The (001) surface of MnMoO4 (space group P2/c) (7.1 Å film) was studied in r²SCAN (remark: not the ground state), where its largest on-site spin moment equals 3.155 Bohr magnetons. A nanosheet of Na2ReI6 was studied in GGA-PBEsol, where its largest on-site spin moment equals 2.126 Bohr magnetons. A substitutional nitrogen impurity at the oxygen site (NO) in SrBi2O6 (space group P-31m, No. 162) (site fraction 1/18) was studied in GGA-PBEsol (remark: doubtful), where its largest on-site spin moment equals 0.629 Bohr magnetons. Within r²SCAN, lithium cuprate (space group Immm, No. 71) is found to have a largest on-site spin moment of 0.597 Bohr magnetons. In the lab, Li2CuO2 (Immm) shows an ordered moment of 0.96 μB (orthorhombic Immm, for Cu, powder neutron diffraction).